Simulation summary

Calculations on thorium(IV) silicate (I41/amd, No. 141) with r2SCAN meta-GGA yield a cell volume per atom of 13 Å^3/atom. In experiments on it, the volume is 13.39 Å³/atom (diffraction).
Calculations on ordered Cd0.75Zn0.25Te (Pmm2, No. 25) with r2SCAN meta-GGA yield a cell volume per atom of 33 Å^3/atom.
Calculations on pearl ash (P63/mcm, No. 193) with HSE06 hybrid DFT yield a cell volume per atom of 15 Å^3/atom. Measurements on K2CO3 (P21/c) find a volume of 15.71 Å³/atom (diffraction).
Calculations on tritin tetraoxide (P21/c, No. 14) with DFT-LDA yield a cell volume per atom of 16 Å^3/atom.
With AM05, we obtain for Ca3AlO (Pm-3m) (+1% uniaxial strain along [110]) (remark: doubtful: the k-mesh, or the interpolation on it, may be too coarse) a cell volume per atom of 22 Å^3/atom.
With HSE06 hybrid DFT, we obtain for copper(I) aluminate (I-42d, No. 122) a cell volume per atom of 11 Å^3/atom. Experiment gives CuAlO2 (R-3m) a volume of 10.04 Å³/atom (diffraction).
With HSE06 hybrid DFT, we obtain for BaAu2Ni intermetallic (R-3m, No. 166) a cell volume per atom of 24 Å^3/atom.
Calculations on NaAlSe2S (Cm, No. 8) with HSEsol yield a cell volume per atom of 23 Å^3/atom.
Calculations on SrCaS2 (R-3m) with vdW-DF-cx yield a cell volume per atom of 25 Å^3/atom.
With DFT-LDA, we obtain for CsRbH4N2 (Pm) a cell volume per atom of 15 Å^3/atom.
Calculations on BeCu2GeTe4 (I-4, No. 82) with HSE06 hybrid DFT yield a cell volume per atom of 26 Å^3/atom.
Calculations on BaSrSi (F-43m) with PET-OMAD-S (machine-learned potential) yield a cell volume per atom of 38 Å^3/atom.